First-principles data

Task: estimate the r2SCAN meta-GGA result for Rb3Be2F8 (R-3m).
Answer: net magnetic moment μ 0.08 μ_B/atom

Q: What does r2SCAN meta-GGA give for Sr2InAlO5 (Cmc21)?
A: The energy offset between the first and second valence bands is 0.00 eV.

Q: What does r2SCAN + spin-orbit coupling give for Y3AlVS7 (P63)?
A: The vanadium orbital moment m_orb for S ∥ c is -0.020 μ_B and the m_orb(V) for M ∥ a is -0.020 μ_B.

Q: What does r2SCAN meta-GGA give for NbMnNi (Imma)?
A: The modulus of the manganese nuclear quadrupole coupling e²Qq/h is 7.42 MHz, the highest nuclear quadrupole resonance frequency of manganese is 2.08 MHz, the principal EFG component Vzz at the Ni site is 1.56 ×10²¹ V/m², the electric field gradient asymmetry η at the nickel nucleus is 0.78, the modulus of the nickel nuclear quadrupole coupling e²Qq/h is 6.12 MHz and the highest nuclear quadrupole resonance frequency of nickel is 3.36 MHz.

Q: What does r2SCAN shifted to the HSE06 gap give for Li4Ba3As4 (Immm)?
A: The refractive index n (λ → ∞) is 2.88, the ε∞ is 8.29, the n(589 nm) is 3.16, the double refraction at long wavelengths is 0.118, the birefringence at a wavelength of 589 nm is 0.221 and the direct optical absorption onset E_onset at 1 μm⁻¹ is 1.57 eV.

Q: What does r2SCAN meta-GGA give for MnIr3Al2 (P4/mmm)?
A: The color coordinate L* is 75, the redness (a*) is -1, the b* coordinate in CIELAB colour space is 2 and the C* is 2.

Task: estimate the r2SCAN meta-GGA result for YZrRh (Pnma).
Answer: Im ε_inter at ħω = 3 eV 16 and Im ε_inter at ħω = 5 eV 9.8

Q: What does r2SCAN+U+rVV10 give for CrNbI6 (Cm)?
A: The net magnetic moment μ is 0.00 μ_B/atom.

Q: What does r2SCAN meta-GGA give for Cu5AgAu4 (P4/mmm)?
A: The closest Cu–Au contact distance is 2.68 Å and the closest Cu–Ag contact distance is 2.69 Å.

Task: estimate the r2SCAN meta-GGA result for CaNiGeSi (Cmcm).
Answer: shear modulus μ 51.7 GPa, elastic modulus 131 GPa, Poisson ratio 0.27, theoretical density 4.80 g/cm³, hydrostatic bulk modulus 92.5 GPa and universal anisotropic index 0.31

Task: estimate the r2SCAN meta-GGA result for Cs2AlU3O12 (R-3m).
Answer: mean atomic volume 17.3 Å³/atom

Q: What does r2SCAN meta-GGA give for NdPt2B (P6222)?
A: The reflectance at 450 nm is 45 %, the reflectance at 550 nm is 43 %, the reflectance at 633 nm is 53 % and the reflectance at 650 nm is 54 %.

Q: What does r2SCAN+rVV10 give for Sr2InTeSe5 (Cmc21)?
A: The In 5s orbital occupancy per atom is 1.0, the band center ε_5s − EF of occupied In states is -6.91 eV, the In 5p orbital occupancy per atom is 1.7, the Te 5s orbital occupancy per atom is 1.9, the band center ε_5s − EF of occupied Te states is -12.04 eV and the Te 5p orbital occupancy per atom is 3.4.

Task: estimate the r2SCAN meta-GGA result for GdAg2InO4 (P-3m1).
Answer: net magnetic moment μ 0.00 μ_B/atom

Q: What does r2SCAN meta-GGA give for Y2NiRu (Amm2)?
A: The modulus of the ruthenium nuclear quadrupole coupling e²Qq/h is 40.2 MHz and the highest nuclear quadrupole resonance frequency of ruthenium is 11.0 MHz.

Task: estimate the r2SCAN meta-GGA result for Ca2AgAu3Ga4 (P-4m2).
Answer: plasma energy ħω_p 5.38 eV, root-mean-square Fermi velocity 7.54 ×10⁵ m/s, bulk resistivity × electron mean free path 13.3 ×10⁻¹⁶ Ω m², smallest intraband plasma frequency 3.45 eV, plasma frequency along the direction where it is highest 6.12 eV and ρ × λ (best axis) 10.2 ×10⁻¹⁶ Ω m²

Q: What does HSE06 hybrid DFT give for SrCoO3 (C2/c)?
A: The maximum magnitude of the atomic-sphere moment μ(Co) is 0.95 μ_B.
In experiments on SrCoO3 (cubic perovskite, Pm-3m), the ordered moment is 2.5 μB (single crystal, for Co, high-pressure synthesis).

Q: What does r2SCAN shifted to the HSE06 gap + spin-orbit coupling give for pyrochlore Bi2Pt2O7?
A: The direct absorption coefficient at 589 nm is 0.17 per μm and the photovoltaic efficiency limit of a 0.5 μm film from direct optical transitions is 14.1 %.

Q: What does r2SCAN meta-GGA give for Ca8Rh2In (C2)?
A: The ρλ along the worst axis is 44.8 ×10⁻¹⁶ Ω m².

Q: What does r2SCAN+rVV10 give for Cs2HgTiS4 (Fddd)?
A: The average QTAIM charge of Cs is 0.83 e, the average QTAIM charge of Hg is 0.44 e, the average QTAIM charge of Ti is 1.76 e and the average QTAIM charge of S is -0.97 e.

Q: What does r2SCAN meta-GGA give for La2Cu3InGe4 (P-4m2)?
A: The In 5s orbital occupancy per atom is 1.0, the band center ε_5s − EF of occupied In states is -7.14 eV, the In 5p orbital occupancy per atom is 2.0, the band center ε_5p − EF of occupied In states is -4.66 eV, the Ge 4s orbital occupancy per atom is 1.4 and the band center ε_4s − EF of occupied Ge states is -8.89 eV.

Q: What does r2SCAN meta-GGA give for Pd3Pt2In2 (C2/m)?
A: The reflectance at 450 nm is 52 %, the reflectance at 550 nm is 57 %, the reflectance at 633 nm is 61 % and the reflectance at 650 nm is 62 %.

Q: What does r2SCAN meta-GGA give for Sr2B2O5 (Immm)?
A: The electron effective mass along the c axis is 0.51 m0, the electron mass parallel to the a-axis is 0.59 m0 and the b-axis electron effective mass is 0.67 m0.

Q: What does r2SCAN meta-GGA give for ScFe2Al10 (Cmcm)?
A: The principal EFG component Vzz at the Sc site is 0.86 ×10²¹ V/m², the electric field gradient asymmetry η at the scandium nucleus is 0.67, the modulus of the scandium nuclear quadrupole coupling e²Qq/h is 4.56 MHz, the highest nuclear quadrupole resonance frequency of scandium is 0.931 MHz, the principal EFG component Vzz at the Fe site is -0.83 ×10²¹ V/m² and the electric field gradient asymmetry η at the iron nucleus is 0.57.

Q: What does r2SCAN meta-GGA give for Eu2Ir2O7 (Fd-3m)?
A: The color coordinate L* is 38, the redness (a*) is -7, the b* coordinate in CIELAB colour space is -21 and the C* is 22.

Q: What does r2SCAN+rVV10 shifted to the HSE06 gap give for Na3TlCl4 (Pmmm)?
A: The na(589 nm) is 1.78, the real part of the refractive index for E ∥ b at 589 nm is 1.86 and the refractive index at 589 nm for light polarized along c is 1.80.

Task: estimate the r2SCAN meta-GGA result for Ca2AcSbO6 (Pc).
Answer: computed lowest direct bandgap 4.73 eV and computed Eg (with SOC) 4.51 eV

Q: What does r2SCAN+rVV10 give for C7H11NO4 (P21)?
A: The mean atomic volume is 7.7 Å³/atom.
When it is measured, the volume is 8.09 Å³/atom (100 K, diffraction).

Task: estimate the r2SCAN meta-GGA result for Ti5Si (Cmmm).
Answer: volume dependence of the magnetic moment, ∂ln m/∂ln V 2.93 and hydrostatic bulk modulus 121 GPa

Q: What does r2SCAN+rVV10 give for C30H32N6NiO4P2S4 (P-1)?
A: The average QTAIM charge of N is -0.84 e, the average QTAIM charge of H is 0.06 e, the average QTAIM charge of Ni is 1.01 e, the average QTAIM charge of C is 0.18 e, the average QTAIM charge of P is 2.66 e and the average QTAIM charge of O is -1.26 e.

Task: estimate the r2SCAN meta-GGA result for Ba2SeO5 (I4mm).
Answer: electron mass m* in the basal (ab) plane 0.61 m0 and electron effective mass along the c axis 0.90 m0

Q: What does r2SCAN meta-GGA give for Sr2Zn5Ga (Cmcm)?
A: The N_4d(EF) of Sr in states/(eV·Sr atom) is 0.87, the N_3d(EF) of Zn in states/(eV·Zn atom) is 0.008, the N_4s(EF) of Ga in states/(eV·Ga atom) is 0.027 and the N_4p(EF) of Ga in states/(eV·Ga atom) is 0.87.